Within DFT (PBEsol), CoAuAg6In4 (#8) is found to have a calculated band gap of 0.0 eV. cubic BaZrO3 (Pm-3m) (at 8 GPa, started as Pm-3m) was studied in GW (G0W0 from PBE), where its calculated smallest direct gap equals 4.936 eV. When BaZrO3 (cubic perovskite, Pm-3m) at ambient pressure is measured, the smallest direct gap is 4.86 eV (UV-visible transmittance). cubic GeTe was studied in revPBE, where its calculated smallest direct gap equals 0.401 eV. Within DFT (PBEsol), Fe2CoPt2Ir3 (Pmm2) (-3% biaxial strain in the (010) plane) is found to have a calculated band gap of 0.0 eV. Within GW (G0W0 from PBE), tetragonal BaTiO3 (#99) (uniaxially strained by +2% along [100], zero transverse strain) is found to have a calculated band gap of 3.3 eV. In the lab, unstrained BaTiO3 (P4mm) shows a band gap of 3.3 eV. hexagonal WC (#187) ((0001)-plane biaxial strain: +3%) was studied in DFT-LDA, where its density of states within about 0.2 eV of the Fermi level equals 0.177 states/eV per atom and its mean Fermi velocity equals 4.962 10⁵ m/s. BaCuMnF7 (#15) was studied in r2SCAN meta-GGA, where its magnetic moment equals 0.0 μB/atom. SiO2 (#181) ((0001)-plane biaxial strain: +1.5%) was studied in rigid-ion Morse (force field), where its energy relative to the unstrained cell equals 2.899 meV/atom and its mean in-plane stress, positive in tension equals 2.230 GPa. GeMgSeTe (P4/mmm) was studied in DFT (PBEsol), where its formation energy equals -0.6 eV/atom. Co3NiB2 (#42) (-0.75% uniaxial strain parallel to [010]) was studied in vdW-DF-cx, where its magnetic moment equals 0.4 μB/atom. Within DFT (PBEsol), MgHfH3 (#63) is found to have a formation energy of -0.2 eV/atom. Within DFT (PBEsol), B2 RuGa (Pm-3m) is found to have a bulk modulus of 230 GPa.